Within DFT-r2SCAN, the zinc nickel oxide ZnNi4O6 (space group Cmcm) is found to have a density of 6.55 g/cm3, an energy relative to competing phases of 80 meV/atom, a cohesive energy of 4.53 eV/atom and an electronic density of states at the Fermi level N(E_F) of 0.18 per eV per atom.

the samarium nickel antimonide SmNiSb2 (space group P4/nmm) was studied in DFT-r2SCAN (remark: 4f levels left out), where its calculated electronic band gap equals 0.0 eV.

W5GeB2 (space group I4/mcm) was studied in DFT-r2SCAN, where its magnetic moment per atom equals 0.0 μ_B/atom.

Ag2CdSiSe3S (space group Cm) was studied in HSE06+D3, where its magnetic moment per atom equals 0.0 μ_B/atom.

Ti3WO6(PO4)2 (space group P1) was studied in DFT-r2SCAN, where its electron self-trapping energy equals 0.34 eV and its energy of the self-trapped electron level below the conduction band edge equals 1.12 eV.

Within DFT-PBEsol, the Au-Al-Pb compound Au2Al3Pb (space group P-3m1) is found to have a cell volume per atom of 21 Å³/atom.

Within r2SCAN+rVV10, a (01-1)-oriented surface of K3SbO4 (space group P-1) is found to have an ionization potential of 3.9 eV.

Within DFT-r2SCAN, the strontium ruthenium oxide SrRuO4 (space group I41/a) is found to have an E_form of -1.8 eV/atom.

A neutral O vacancy (V_O) in Sc3In(AsO4)4 (space group P-4m2) (O-rich growth conditions) was studied in DFT-r2SCAN, where its energy of formation equals 2.6 eV.

Within DFT-r2SCAN, Pb2HfO4 (space group P42/mbc) is found to have an energy gain upon hole self-trapping of 0.20 eV and a depth of the in-gap state of the self-trapped hole of 0.93 eV.

Within DFT-r2SCAN, KNb2CS2 (space group R-3m) is found to have a cell volume per atom of 17 Å³/atom.

Within DFT-HSE06, monobasic calcium phosphate (space group P-1) is found to have a calculated electronic band gap of 7.7 eV.

Within r2SCAN+rVV10, Cs8PdI6 (space group P4/mmm) is found to have a cell volume per atom of 48 Å³/atom.

the calcium tungsten nitride CaWN2 (space group P63/mmc) was studied in r2SCAN+rVV10, where its E_form equals -1.2 eV/atom.

Within r2SCAN+rVV10, LiInAlSbO6 (space group Pna21) is found to have a cell volume per atom of 11 Å³/atom.

Within DFT-r2SCAN, the Ca-Pd compound CaPd5 (space group P6/mmm) is found to have an E_form of -0.4 eV/atom.

A (100)-oriented surface of titanium ruthenium oxide Ti2Ru3O10 (space group Cmmm) (slab: large) was studied in BEEF-vdW, on RPBE's structures, where its O adsorption energy (BEEF-vdW) equals 2.65 eV, its BEEF-vdW adsorption energy of OOH equals 4.02 eV and its BEEF-vdW adsorption energy difference E_ads(O) − E_ads(OOH) equals -1.37 eV.

MnGeTeO6 (space group P312) was studied in r2SCAN+U, where its density equals 5.71 g/cm3 and its energy relative to competing phases equals 0 meV/atom.

Within r2SCAN+rVV10, Cd3TeSeS (space group P63mc) is found to have a cell volume per atom of 29 Å³/atom.

ordered Zn2Be3Ge1.5Si3.5N10 (space group P21) was studied in DFT-HSE06, where its E_form equals -0.9 eV/atom.

Within r2SCAN+rVV10, calcium scandium oxide (space group Pnma) is found to have a cell volume per atom of 12 Å³/atom. Measurements on it find a volume of 11.80 Å³/atom (diffraction).

the calcium hafnium nitride CaHfN2 (space group P63/mmc) was studied in DFT-r2SCAN, where its calculated electronic band gap equals 1.1 eV.

Within vdW-DF-cx, the rubidium platinum tin telluride Rb2Pt3SnTe6 (space group R-3m) is found to have a cell volume per atom of 31 Å³/atom.

Within DFT-r2SCAN, the barium nickel tin antimonide Ba2Ni2Sn3Sb (space group Pmma) is found to have a density of 6.87 g/cm3, an energy relative to competing phases of 87 meV/atom, a cohesive energy of 3.79 eV/atom and an electronic density of states at the Fermi level N(E_F) of 0.50 per eV per atom.

Within DFT-r2SCAN, the Ru-Rh compound Ru5Rh7 (space group P3m1) is found to have a density of 12.44 g/cm3, an energy relative to competing phases of 8 meV/atom, a cohesive energy of 5.80 eV/atom and an electronic density of states at the Fermi level N(E_F) of 1.08 per eV per atom.

the indium protactinium oxide InPa2O6 (space group P-3m1) was studied in r2SCAN+rVV10, where its modulus of rigidity equals 48 GPa and its tensile modulus equals 128 GPa.

Within r2SCAN+rVV10, Cs2S3O10 (space group C2/c) is found to have a cell volume per atom of 17 Å³/atom.

A (110)-oriented surface of rhodium tin chloride RhSnCl5 (space group P212121) was studied in DFT-r2SCAN, where its ionization potential equals 7.2 eV.

Within DFT-HSE06, ordered Cd0.25Zn0.75Se0.25S0.75 (space group Cm) (carriers: holes) is found to have a smallest principal hole effective mass (HSE06) of 0.41 mₑ, a m_h* in the heaviest direction (HSE06) of 1.56 mₑ, an assured hole density-of-states effective mass (HSE06) of 0.83 mₑ, a p-type Fermi surface complexity factor calculated with the HSE06 hybrid functional of 1.2, an assured HSE06 complexity factor for holes of 1.2 and a smallest HSE06-calculated vertical energy distance from the hole band to the next band near the VB edge of 0.03 eV.

The (10-11) surface of K3Cu3As2S6 (space group R32) was studied in DFT-r2SCAN, where its ionization potential equals 4.9 eV.

MgCdAs4 (space group P2221) was studied in DFT-r2SCAN, where its calculated electronic band gap equals 1.2 eV.

Within DFT-PBEsol, the lanthanum copper antimonide La6Cu5Sb8 (space group I-4) is found to have a cell volume per atom of 24 Å³/atom.